Computed values

| Compound | Space group | System | Method | Remark | Result | experiment |
|---|---|---|---|---|---|---|
| TaMo3N4 | P-6m2 | - | DFT-PBEsol | - | density of states within about 0.4 eV of the Fermi level 0.347 states/eV per atom | - |
| tetragonal Hf$_2$TiCN$_2$ | #107 | - | DFT-PBE | - | density of states within about 0.4 eV of the Fermi level 0.297 states/eV per atom | - |
| TiMo7N8 | P3m1 | neutral N vacancy (site 3 of 4), 32-atom cell | DFT-PBE | - | density of states within about 0.4 eV of the Fermi level 0.430 states/eV per atom | - |
| orthorhombic Cu$_4$In$_3$Sn | #25 | - | DFT-r2SCAN | - | density of states within about 0.4 eV of the Fermi level 0.315 states/eV per atom | - |
| VWS4 | P-6m2 | Li_i (q = 0), supercell size: 24 atoms | r²SCAN+D3(BJ) | doubtful: the cells may differ in a second way, such as a distortion that only some of them made, so their differences needn't come from the stated change | density of states within about 0.4 eV of the Fermi level 0.185 states/eV per atom | - |
| trigonal PbGeSi$_4$ | #156 | neutral Si vacancy defect (site 1 of 4), 24 atoms per supercell | TPSS | - | density of states within about 0.4 eV of the Fermi level 0.249 states/eV per atom | - |
| Pt2Ni6GeSi3 | Pm | Ga substituting for Si (site 1 of 3), 1 in 6 | DFT-PBEsol | - | density of states within about 0.4 eV of the Fermi level 0.376 states/eV per atom | - |
| rhombohedral Ti$_2$Ta$_3$Nb$_2$C$_7$ | #160 | - | DFT-PBEsol | - | density of states within about 0.4 eV of the Fermi level 0.312 states/eV per atom | - |
| CoNiSi4 | R-3m | - | DFT (LDA) | - | density of states within about 0.4 eV of the Fermi level 0.184 states/eV per atom | - |
| trigonal ordered Ta$_{0.5}$Nb$_{0.5}$WC$_2$ | #156 | Nb-site Bi, 1 of 4 replaced | DFT-PBEsol | - | density of states within about 0.4 eV of the Fermi level 0.362 states/eV per atom | - |
| trigonal AuCu$_5$Sn$_6$ | #164 | Sn-site In (site 3 of 3), 16.7% In doping | DFT-PBE | - | density of states within about 0.4 eV of the Fermi level 0.360 states/eV per atom | - |
| monoclinic Cu$_3$Se$_2$ | #8 | - | LAK | - | density of states within about 0.4 eV of the Fermi level 0.576 states/eV per atom | - |
| hexagonal RhCo$_2$ | #187 | Co-site Au (site 3 of 5), 12.5% Au doping | DFT (LDA) | - | density of states within about 0.4 eV of the Fermi level 1.531 states/eV per atom; spin polarisation near the Fermi level -12.07 %; net spin moment of the cell 10.01 μB; largest spin moment on one atom 1.887 μB | - |
| tetragonal NaScN$_2$I$_2$ | #127 | I-site S, 25% S doping | DFT-r2SCAN | - | density of states within about 0.4 eV of the Fermi level 0.374 states/eV per atom | - |
| rhombohedral SbGaSe$_2$Te | #160 | Sb-site Bi, 1 of 7 replaced | PBE+D3 | - | density of states within about 0.4 eV of the Fermi level 0.183 states/eV per atom | - |
| Na | Im-3m | - | DFT (LDA) | - | density of states within about 0.4 eV of the Fermi level 0.438 states/eV per atom; shear modulus (Hill average) 3.26 GPa; Young's modulus (Hill average) 8.74 GPa; elastic constant C11 10.39 GPa; elastic constant C12 8.33 GPa; elastic constant C44 6.71 GPa | shear modulus = 1.7 GPa (295 K, acoustic), Young's modulus = 6.8 GPa (bcc), C11 = 7.39 GPa (cubic, single crystal, 299 K), C12 = 6.2 GPa (300 K), C44 = 4.19 GPa (single crystal, 299 K, adiabatic) |
| TaReS2Te2 | Imm2 | - | DFT-r2SCAN | - | density of states within about 0.4 eV of the Fermi level 0.449 states/eV per atom | - |
| triclinic TiMoWSnS$_8$ | #2 | - | r²SCAN+rVV10 | - | density of states within about 0.4 eV of the Fermi level 0.437 states/eV per atom | - |
| trigonal TaW$_2$Mo$_2$N$_5$ | #156 | N-site C (next to 3 Mo and 3 W), 1 of 20 replaced | r²SCAN+D3(BJ)-ATM | - | density of states within about 0.4 eV of the Fermi level 0.435 states/eV per atom | - |
| MnP-type NiSi | Pnma | - | DFT-PBEsol | - | density of states within about 0.4 eV of the Fermi level 0.287 states/eV per atom | - |
| B11 TiAg | - | - | LAK | - | density of states within about 0.4 eV of the Fermi level 0.467 states/eV per atom | - |
| WGeSi | I4mm | neutral H interstitial, 27-atom cell | DFT (LDA) | - | density of states within about 0.4 eV of the Fermi level 0.192 states/eV per atom | - |
| trigonal HfPt$_2$SeTe$_5$ | #156 | - | optB88-vdW | - | density of states within about 0.4 eV of the Fermi level 0.315 states/eV per atom | - |
| silver subfluoride (Ag$_2$F) | - | - | PBE+D4 | - | density of states within about 0.4 eV of the Fermi level 0.125 states/eV per atom | - |